First-principles data

r²SCAN+rVV10 gives monoclinic C₂H₃CuN₄S (space group P2₁/c, no. 14) a mean atomic volume of 11 Å^3/atom. Experimentally, it has a volume of 10.87 Å³/atom (293 K, diffraction).